{"formula": "1T-HfS2", "sg": "P-3m1", "case": "sheet, 1 layer", "xc": "r²SCAN+D3(BJ)", "calculated band-gap energy [eV]": 1.66, "observed": "bulk HfS2 (P-3m1): band gap 1.9 eV"}
{"formula": "(010) Sc6Zn5Sn surface", "sg": "Cmmm, orthorhombic", "case": "21.3 Å slab", "xc": "HSEsol", "density of states within about 0.2 eV of the Fermi energy [states/eV per atom]": 0.690}
{"formula": "(001) SrMg4Ag2 surface", "sg": "P4_2/mnm, tetragonal", "case": "6.8 Å slab", "xc": "SCAN+rVV10", "WF [eV]": 3.40}
{"formula": "Ga4N2PAs", "sg": "Cm, monoclinic", "xc": "MS-B86bl", "remark": "doubtful: it includes the strain energy of another functional's geometry", "formation energy from the elements [eV atom⁻¹]": -0.05}
{"formula": "SrCa3Pt8", "sg": "Cm", "case": "Ba substituting for Ca (next to 1 Ca, 12 Pt and 3 Sr), 1 in 9", "xc": "DFT (PBEsol)", "energy of substitution [eV]": 0.47}
{"formula": "PdAuAgIn", "sg": "P4_2/mmc, tetragonal", "xc": "DFT (PBEsol)", "density of states within about 0.4 eV of the Fermi energy [states/eV per atom]": 0.369}
{"formula": "Lu2V2SeO7", "sg": "P1, triclinic", "case": "long dopant–dopant distance", "xc": "DFT (r2SCAN)", "lattice parameter a [Å]": 6.967, "b [Å]": 6.743, "unit-cell parameter c [Å]": 7.633, "minimum Se–Se separation [Å]": 4.304}
{"formula": "TaNb5C6", "sg": "R32, rhombohedral", "case": "B dopant on a C site (B_C) (site 3 of 3), 1 out of 12", "xc": "SevenNet-0 (machine-learned potential)", "energy of substitution [eV]": 0.78}
{"formula": "PbCd7S8", "sg": "Amm2", "case": "neutral Cd vacancy (site 2 of 4), 32-atom cell, from the pure elements", "xc": "DFT (r2SCAN)", "E_form [eV]": 3.09}
{"formula": "InGa3AsSb3", "sg": "R3m, rhombohedral", "case": "neutral antisite In on the Sb sublattice (In_Sb) (next to 3 Ga and 1 In), 32-atom simulation cell", "xc": "DFT (r2SCAN)", "average outward displacement of the defect's nearest neighbors [Å]": -0.029, "maximum host-atom displacement [Å]": 0.065}
{"formula": "Cd4SSe3", "sg": "Pm", "case": "neutral Se vacancy (site 2 of 6), 32-atom cell, from the pure elements", "xc": "DFT (LDA)", "remark": "doubtful: it includes the strain energy of another functional's geometry", "E_form [eV]": 3.03}
{"formula": "Ga2Te5 (digallium pentatelluride)", "sg": "I4/m, tetragonal", "case": "Ca dopant on a Te site (Ca_Te) (3-fold site), 1 out of 20", "xc": "DFT (r2SCAN)", "calculated largest E_g near the Fermi energy [eV]": 1.096, "calculated occupied-unoccupied gap [eV]": 1.096, "observed": "Ga2Te5 (I4/m): smallest direct gap 1.36 eV (film, optical absorption corrected for scattering)"}